First-principles data

compound  space group  system  theory  result  lab value
rhombohedral Ti2CCl2  R-3m, #166  -  rev-vdW-DF2  magnetic moment per atom 0.00 μB per atom  -
(110) cubic BiRhS surface  P213, #198  -  r²SCAN+rVV10  specific surface energy 1.30 J/m2  -
rhombohedral EuNbF6  R-3m, #166  -  r2SCAN meta-GGA  ΔE_f -3.58 eV per atom  -
NV⁻ center in 3C-SiC with 2.7% ¹³C and 2% ²⁹Si under (+2, +2, +2)% strain  -  -  Ours   (PBE, 216 sites) and PyCCE  expected number of nuclear memories per defect 0.591; FID time T2* 0.899 µs; spin coherence time T_2 1.45 ms  -
rhombohedral Pd9B  R-3, #148  H interstitial (H_i)  r2SCAN meta-GGA  binding energy of a single interstitial H atom 0.30 eV; relaxation volume of one H interstitial 3.5 Å^3; change in total magnetic moment of the cell on adding one H atom -0.94 μB  -
monoclinic PbSnI4  C2/m, #12  -  r²SCAN+rVV10  volume per atom 41.7 Å³/atom  -
tetragonal ZrOSe  P4/nmm, #129  -  optB86b-vdW  ΔE_f -2.51 eV per atom  -
Be-doped (10^18.8 cm⁻³) GaP alloyed with 40% GaAs and grown at 1000 °C with an anion share of 0.4  -  -  VASP (PBEsol)  log₁₀ of the free-hole density n_h in cm⁻³ 18.80; common logarithm of the solubility per cubic centimeter 20.67; dopant supersaturation -0.869 eV  -
orthorhombic LaTaON2  Fmmm, #69  -  HSE06 hybrid DFT  calculated E_gap 1.65 eV  LaTaON2 (C2/m): band gap = 1.99 eV (powder, diffuse reflectance)
(0001) hexagonal ScGaTe3 surface  P63/mcm, #193  -  r2SCAN meta-GGA  specific surface energy 0.01 J/m2  -
tetragonal ThAu2Ga2  I4/mmm, #139  -  DFT (PBE)  volume per atom 20.9 Å³/atom  -
tetragonal CaRuSi  P4/nmm, #129  -  r2SCAN meta-GGA  magnetic moment per atom 0.00 μB per atom  -